Calculated properties

TiTaVC2 (R3m) by PET-OMAD-S (machine-learned potential) => single-crystal elastic constant C44 95.05 GPa, polycrystalline Poisson's ratio ν (Hill average) 0.263, longitudinal sound velocity vl (polycrystalline) 6.388 km/s, vt (polycrystal) 3.623 km/s, Debye temperature from elastic constants 533.6 K
MgZnO2 (P-4m2, #115), (100) plane strained biaxially by +1.6% by PBE => reciprocal of the direction-averaged inverse hole effective mass 0.793 m0, strain energy Es 3.940 meV/atom, avg. in-plane stress (+ = tension) 3.420 GPa
AlBP2 (P-4m2, #115) by PBEsol (remark: doubtful: the cell and its end members may not have kept one structure) => BP–AlP mixing energy (F-43m endmembers as reference) 260.0 meV/atom
CdZnS2 (P-4m2, #115), fixed CdZnSe2 cell by MS2 => reciprocal of the direction-averaged inverse hole effective mass 0.351 m0
B1 BeO by PBE => E − EWZ 488.2 meV/atom
half-Heusler LiCdN by PBEsol => K0 98 GPa
AgAlTe2 (I-42d) by PBEsol => theoretical bandgap energy 1.10 eV; vs lab value: band gap = 2.2 eV (chalcopyrite)
LaAuSb2 (P4/nmm, #129) by PBEsol => K0 75 GPa
In4P3As (I-42m, #121) by PBEsol => K0 64 GPa
Ge, at 4.5 GPa by PET-OMAD-S (machine-learned potential) (remark: without LO-TO splitting) => highest-frequency Γ mode without LO–TO splitting 304 cm^-1; vs lab value: Ge (diamond, Fd-3m) at ambient pressure: highest zone-centre phonon = 300.7 cm⁻¹ (single crystal, 298 K, Raman scattering)
Ni3N (P6322) by PBEsol => electron-phonon resistivity at 300 K 26.2 μΩ-cm; vs lab value: Ni3N (hexagonal, P6322): resistivity = 75 μΩ cm
PtO2 (P42/mnm, #136), fixed SnO2 cell by PBEsol => mean nearest-neighbour distance 2.061 Å, ⟨dNN⟩ (Pt site, 6-fold coordination) 2.068 Å
anduoite (RuAs2) by r²SCAN => a-axis lattice constant 5.435 Å, b lattice parameter 6.203 Å, lattice constant c 3.001 Å, theoretical density 8.235 g/cm³, mean nearest-neighbour distance 2.456 Å; vs lab value: a = 5.428, b = 6.183, c = 2.969 Å (diffraction, on the paper's own axes), density = 8.25 g/cm³ (marcasite, from X-ray cell)
LaAuGe (P63mc) by r²SCAN => V/N 23.9 Å³ per atom; vs lab value: volume = 23.45 Å³/atom (diffraction)
B2NP (Cm, #8) by PBE+D3(BJ) => enthalpy of formation -0.40 eV per atom
Ga2AlP2Sb (P3m1, #156) by PET-OMAD-S (machine-learned potential) => V/N 22.8 Å³ per atom